B4PBiSb2 (space group Pmm2) by r2SCAN meta-GGA => crystallographic density D_x 6.466 g/cc, nearest-neighbor distance averaged over all atoms 2.192 Å, a 3.614 Å, b-axis length 3.620 Å, unit cell dimension c 10.34 Å, Bi-site bond length averaged over the 4 nearest neighbours 2.320 Å
Li3BiSe4 (space group I4/mmm) by r2SCAN meta-GGA => crystallographic density D_x 5.245 g/cc, nearest-neighbor distance averaged over all atoms 2.739 Å, a 5.604 Å, unit cell dimension c 11.00 Å, Se-site bond length averaged over the 6 nearest neighbours 2.785 Å
Nb2Re2Se5Te3 (space group P3m1) by rev-vdW-DF2 => crystallographic density D_x 8.076 g/cc, nearest-neighbor distance averaged over all atoms 2.628 Å, a 3.500 Å, unit cell dimension c 25.90 Å, Nb-site bond length averaged over the 6 nearest neighbours 2.654 Å
Ti3Te4 (space group R-3m) by rev-vdW-DF2 => crystallographic density D_x 6.228 g/cc, nearest-neighbor distance averaged over all atoms 2.782 Å, a 3.824 Å, unit cell dimension c 41.31 Å, Ti-site bond length averaged over the 6 nearest neighbours 2.814 Å
In3AlP3Bi (space group Pm) by r2SCAN meta-GGA => crystallographic density D_x 5.162 g/cc, nearest-neighbor distance averaged over all atoms 2.522 Å, a 7.343 Å, b-axis length 4.218 Å, unit cell dimension c 7.410 Å, cell angle beta (conventional cell) 109.3 deg
A15 V3Ge (space group Pm-3n), -1.5% uniaxial strain along [110] by r2SCAN meta-GGA => crystallographic density D_x 7.075 g/cc, nearest-neighbor distance averaged over all atoms 2.422 Å, shortest Ge–X distance (X in the first shell) 2.636 Å, distance from germanium to the furthest atom in its first coordination sphere 2.652 Å, mean transverse normal strain 0.566 %
HfZrSn2As2 (space group P4mm) by r2SCAN meta-GGA => crystallographic density D_x 8.431 g/cc, nearest-neighbor distance averaged over all atoms 2.784 Å, a 3.908 Å, unit cell dimension c 8.474 Å, Sn-site bond length averaged over the 8 nearest neighbours 2.955 Å
Ti4CoAu3 (space group P4/mmm) by r2SCAN meta-GGA => crystallographic density D_x 10.86 g/cc, nearest-neighbor distance averaged over all atoms 2.744 Å, a 2.972 Å, unit cell dimension c 14.57 Å, Co-site bond length averaged over the 8 nearest neighbours 2.581 Å
VFe3 (space group I4/mmm) by r2SCAN meta-GGA (remark: doubtful) => crystallographic density D_x 7.442 g/cc, nearest-neighbor distance averaged over all atoms 2.442 Å, a 3.454 Å, unit cell dimension c 8.173 Å, Fe-site bond length averaged over the 12 nearest neighbours 2.598 Å
PdAg3Au3In5 (space group P3m1) by r2SCAN meta-GGA => crystallographic density D_x 10.17 g/cc, nearest-neighbor distance averaged over all atoms 2.845 Å, a 5.631 Å, unit cell dimension c 9.487 Å, Ag-site bond length averaged over the 10 nearest neighbours 2.875 Å
Lu3NiGa2Mg3 (space group P-62m) by r2SCAN meta-GGA => crystallographic density D_x 7.158 g/cc, nearest-neighbor distance averaged over all atoms 2.792 Å, a 7.168 Å, unit cell dimension c 4.150 Å, Mg-site bond length averaged over the 6 nearest neighbours 2.815 Å
YIn2BiTe4 (space group P2/m) by r2SCAN meta-GGA => crystallographic density D_x 6.284 g/cc, nearest-neighbor distance averaged over all atoms 3.184 Å, a 7.816 Å, b-axis length 4.478 Å, unit cell dimension c 8.251 Å, cell angle beta (conventional cell) 108.2 deg
PdNiCuSb (space group Pmmm) by r2SCAN meta-GGA => crystallographic density D_x 10.10 g/cc, nearest-neighbor distance averaged over all atoms 2.668 Å, a 3.756 Å, b-axis length 3.789 Å, unit cell dimension c 4.049 Å, Sb-site bond length averaged over the 12 nearest neighbours 2.734 Å
Au3AsS4 (space group Pmn21) by r2SCAN meta-GGA => crystallographic density D_x 6.460 g/cc, nearest-neighbor distance averaged over all atoms 2.316 Å, a 7.547 Å, b-axis length 8.839 Å, unit cell dimension c 6.120 Å, Au-site bond length averaged over the 4 nearest neighbours 2.512 Å
Ge2CdBr6 (space group P-31m) by r2SCAN+rVV10 => crystallographic density D_x 4.670 g/cc, nearest-neighbor distance averaged over all atoms 2.797 Å, a 6.921 Å, unit cell dimension c 6.318 Å, Ge-site bond length averaged over the 6 nearest neighbours 2.814 Å
Sc2Cu4SiGeC2 (space group Amm2) by r2SCAN meta-GGA => crystallographic density D_x 5.830 g/cc, nearest-neighbor distance averaged over all atoms 2.082 Å, a 6.774 Å, b-axis length 3.287 Å, unit cell dimension c 11.99 Å, average distance from the Cu site to the atoms in its nearest-neighbour shell 1.908 Å
C2H8CdI2N4Se2 (space group P21/c) by HSE06+D3 => crystallographic density D_x 3.183 g/cc, nearest-neighbor distance averaged over all atoms 1.405 Å, a 10.68 Å, b-axis length 7.707 Å, unit cell dimension c 15.53 Å, cell angle beta (conventional cell) 91.52 deg
EuCd2P2 (space group P-3m1) by DFT (PBEsol) => crystallographic density D_x 6.617 g/cc, nearest-neighbor distance averaged over all atoms 2.685 Å, a 4.287 Å, unit cell dimension c 6.919 Å, Eu-site bond length averaged over the 6 nearest neighbours 2.982 Å; vs observed: a = 4.324, c = 7.179 Å (powder X-ray diffraction)
LuBiH2O2S2 (space group Pm) by HSE06 hybrid DFT => crystallographic density D_x 6.180 g/cc, nearest-neighbor distance averaged over all atoms 1.750 Å, a 5.553 Å, b-axis length 3.874 Å, unit cell dimension c 6.590 Å, cell angle beta (conventional cell) 114.0 deg
Co7AgCuSn3 (space group Imm2) by r2SCAN meta-GGA => crystallographic density D_x 9.405 g/cc, nearest-neighbor distance averaged over all atoms 2.564 Å, a 4.238 Å, b-axis length 4.272 Å, unit cell dimension c 18.33 Å, average distance from the Co site to the atoms in its nearest-neighbour shell 2.761 Å
Mg3Cu2Zn (space group Cmmm) by r2SCAN meta-GGA => crystallographic density D_x 4.656 g/cc, nearest-neighbor distance averaged over all atoms 2.708 Å, a 4.498 Å, b-axis length 13.47 Å, unit cell dimension c 3.125 Å, Cu-site bond length averaged over the 14 nearest neighbours 2.914 Å
Ni6Ga2Zn (space group C2/m) by r2SCAN meta-GGA => crystallographic density D_x 9.010 g/cc, nearest-neighbor distance averaged over all atoms 2.447 Å, a 4.373 Å, b-axis length 12.61 Å, unit cell dimension c 4.214 Å, cell angle beta (conventional cell) 117.9 deg
Mg2Hg2ZnS5 (space group R3m) by HSE06 hybrid DFT => crystallographic density D_x 4.789 g/cc, nearest-neighbor distance averaged over all atoms 2.454 Å, a 4.045 Å, unit cell dimension c 49.58 Å, S-site bond length averaged over the 4 nearest neighbours 2.480 Å
NbNi4Pd2Zn (space group P-4m2) by r2SCAN meta-GGA => crystallographic density D_x 9.908 g/cc, nearest-neighbor distance averaged over all atoms 2.598 Å, a 3.713 Å, unit cell dimension c 7.367 Å, Nb-site bond length averaged over the 12 nearest neighbours 2.629 Å
RuNi6Ag3 (space group P3m1) by r2SCAN meta-GGA => crystallographic density D_x 9.923 g/cc, nearest-neighbor distance averaged over all atoms 2.503 Å, a 2.661 Å, unit cell dimension c 21.20 Å, Ni-site bond length averaged over the 12 nearest neighbours 2.601 Å
Mg2LaBiO6 (space group R3), ordering with R3 symmetry, 62% of pairs unlike by HSE06 hybrid DFT => crystallographic density D_x 6.387 g/cc, nearest-neighbor distance averaged over all atoms 2.094 Å, a 5.505 Å, unit cell dimension c 29.27 Å
Ni3GeS4 (space group Pc) by r2SCAN meta-GGA => crystallographic density D_x 4.801 g/cc, nearest-neighbor distance averaged over all atoms 2.158 Å, a 6.222 Å, b-axis length 7.302 Å, unit cell dimension c 6.128 Å, cell angle beta (conventional cell) 110.5 deg
Mo2Ge (space group P-31m) by r2SCAN meta-GGA => crystallographic density D_x 7.862 g/cc, nearest-neighbor distance averaged over all atoms 2.408 Å, a 5.817 Å, Ge-site bond length averaged over the 6 nearest neighbours 2.556 Å
MnVPt6Ni (space group Fmm2) by DFT (PBEsol) => crystallographic density D_x 17.62 g/cc, nearest-neighbor distance averaged over all atoms 2.582 Å, a 3.846 Å, b-axis length 11.32 Å, unit cell dimension c 11.56 Å, V-site bond length averaged over the 12 nearest neighbours 2.649 Å
Y4AsSb2Se (space group Imma), ordering with Imma symmetry, 46% of pairs unlike by r2SCAN meta-GGA => crystallographic density D_x 5.780 g/cc, nearest-neighbor distance averaged over all atoms 2.965 Å, a 8.472 Å, b-axis length 8.511 Å, unit cell dimension c 12.00 Å
Fe4PtNi3 (space group C2/m) by DFT (PBEsol) => crystallographic density D_x 10.76 g/cc, nearest-neighbor distance averaged over all atoms 2.470 Å, a 8.048 Å, b-axis length 3.568 Å, unit cell dimension c 7.127 Å, cell angle beta (conventional cell) 116.2 deg
BiSb3P4Te4 (space group P1) by rVV10 => crystallographic density D_x 5.177 g/cc, nearest-neighbor distance averaged over all atoms 2.494 Å, a 6.751 Å, b-axis length 7.696 Å, unit cell dimension c 8.627 Å, average distance from the Te site to the atoms in its nearest-neighbour shell 2.575 Å